Computed values

rock-salt GaN (Fm-3m) (-3% biaxial strain in the (111) plane) was studied in hybrid DFT (HSE06), where its lowest optical phonon at the zone centre (negative if imaginary) equals 320.9 cm⁻¹.
wurtzite ZnSe (P63mc) (+2% biaxial strain in the (11-20) plane, other dimensions held) was studied in hybrid DFT (HSE06), where its calculated smallest direct gap equals 2.212 eV. When unstrained ZnSe (wurtzite, P63mc) is measured, the band gap is 2.8 eV (300 K, direct).
TiRh2Al3 (Pm, #6) was studied in DFT (r2SCAN), where its density of states within about 0.2 eV of the Fermi level equals 0.462 states/eV per atom, its Drude plasma energy (mean over directions) equals 3.111 eV and its resistivity times mean free path, ρλ (mean over directions) equals 18.64 10⁻¹⁶ Ω m².
Within DFT-PBEsol, ZnAlBO4 (I-4, #82) (under an applied pressure of 12 GPa) is found to have a calculated smallest direct gap of 4.710 eV.
Ca2BiSbO6 (R3, #146) was studied in DFT (r2SCAN), where its static dielectric constant equals 18.
Within HSEsol+SOC, Hf2V3Cu (R-3m, #166) is found to have a calculated band gap of 0.0 eV.
Within DFT (r2SCAN), CdAlSbSe (R3m, #160) (remark: doubtful) is found to have a static dielectric constant of 11.
Ag2ZnI4 (I-4) was studied in PBEsol+D3(BJ), where its formation energy equals -0.6 eV per atom.
InYO2 (P63/mmc) was studied in DFT-PBEsol, where its elastic constant C33 equals 259.5 GPa, its elastic constant C44 equals 25.10 GPa, its Poisson's ratio (Hill average) equals 0.349, its longitudinal speed of sound in a polycrystal equals 5.206 km/s, its transverse speed of sound in a polycrystal equals 2.504 km/s and its elastic Debye temperature equals 328.9 K.
Within DFT (r2SCAN), La2Ir2Pd (C2/m) is found to have a density of states within about 0.4 eV of the Fermi level of 0.545 states/eV per atom and a highest zone-centre vibration of the computed cell of 184.1 cm⁻¹.
Ca3MnCuO5 (Imm2, #44) was studied in BLYP, where its formation energy equals -2.4 eV per atom.
BaSI (Immm, #71) was studied in DFT (LDA), where its mean electron effective mass equals 0.79 electron masses.
Within SCAN, MgYCu2 (Fm-3m, #225) is found to have a formation energy of -0.3 eV per atom.
Within DFT (r2SCAN), φ-AgIn2 (I4/mcm) (remark: without LO-TO splitting) is found to have a highest zone-center phonon frequency of 163 cm⁻¹.
Ca2Ta2O7 (Fd-3m) was studied in GAM, where its volume equals 13 Å³ per atom. When it is measured, the volume is 12.67 Å³/atom (diffraction).
Within DFT-PBEsol, WFe3Si2 (P4/mmm, #123) (+1.5% uniaxial deformation along [100], cell otherwise fixed) is found to have a lowest optical phonon at the zone centre (negative if imaginary) of 122.4 cm⁻¹.
L10 AuCu (+2% uniaxial deformation along [100]) was studied in hybrid DFT (HSE06) (remark: without LO-TO splitting), where its highest zone-center phonon frequency equals 183 cm⁻¹.
AlW2C2 (Immm, #71) was studied in DFT-PBEsol (remark: without LO-TO splitting), where its highest zone-center phonon frequency equals 712 cm⁻¹.
Cd3Zn4S7 (R3m, #160) was studied in DFT (LDA), where its calculated band gap equals 1.2 eV.
RbNaMg2As2 (P4mm, #99) was studied in PBE0, where its calculated smallest direct gap equals 2.111 eV, its shear modulus (Hill average) equals 14.96 GPa, its Young's modulus (Hill average) equals 36.75 GPa, its elastic constant C11 equals 71.08 GPa, its elastic constant C12 equals 5.20 GPa and its elastic constant C13 equals 12.56 GPa.
LiSrSb (P4/nmm, #129) was studied in PET-MAD-S 1.6 (machine-learned potential), where its volume equals 28 Å³ per atom. When LiSrSb (Pnma) is measured, the volume is 27.29 Å³/atom (diffraction).
Hf2Sn2Se5S3 (Cm) was studied in PET-OMat-S+D3(BJ) (machine-learned potential), where its shear modulus (Hill average) equals 21.17 GPa, its Young's modulus (Hill average) equals 53.17 GPa, its highest zone-centre vibration of the computed cell equals 308.9 cm⁻¹, its energy of mixing from HfSnS4 and HfSnSe4 in the P3m1 structure equals -3.295 meV/atom and its Poisson's ratio (Hill average) equals 0.256.
Fe5Ni (P4/mmm) (-1.5% uniaxial strain along [001]) was studied in DFT-PBEsol (remark: not the ground state; without LO-TO splitting), where its highest zone-center phonon frequency equals 347 cm⁻¹.
Within DFT-PBEsol, Cu3TaS2Te2 (Cmm2, #35) (-3% uniaxial deformation along [010]) is found to have a volume of 22 Å³ per atom.
Within DFT-PBEsol, In2SnS5 (P1, #1) is found to have a hole mass (harmonic mean over directions) of 0.623 m_e, a shear modulus (Hill average) of 10.15 GPa, a Young's modulus (Hill average) of 24.99 GPa, a Poisson's ratio (Hill average) of 0.231 and a longitudinal speed of sound in a polycrystal of 2.817 km/s.
HgPdAu6 (I4/mmm, #139) was studied in SCAN (remark: doubtful), where its density of states within about 0.2 eV of the Fermi level equals 0.313 states/eV per atom.
Li2RaGeSe4 (I-42m, #121) was studied in DFT (r2SCAN), where its mean electron effective mass equals 0.43 electron masses.
Within HISS, CdHgS2 (I-42d) is found to have a calculated band gap of 1.6 eV.
Within DFT (r2SCAN), Cu2HfP2 (P-3m1, #164) is found to have a density of states within about 0.2 eV of the Fermi level of 0.105 states/eV per atom, a shear modulus (Hill average) of 72.14 GPa, a Young's modulus (Hill average) of 185.0 GPa, an elastic constant C11 of 257.7 GPa, an elastic constant C12 of 87.97 GPa and an elastic constant C13 of 85.95 GPa.
Within MACE-MPA-0 (machine-learned potential), Zr4CuSnC2 (P-6m2, #187) (remark: without LO-TO splitting) is found to have a highest zone-center phonon frequency of 455 cm⁻¹.
plumbic chloride (C2/c, #15) was studied in HSE06+D3(BJ), where its lowest optical phonon at the zone centre (negative if imaginary) equals 28.23 cm⁻¹.
Within DFT-PBEsol, Al7P2As3Sb2 (R3m, #160) (under biaxial strain of -1.5% in the (10-10) plane) (remark: without LO-TO splitting) is found to have a highest zone-center phonon frequency of 450 cm⁻¹.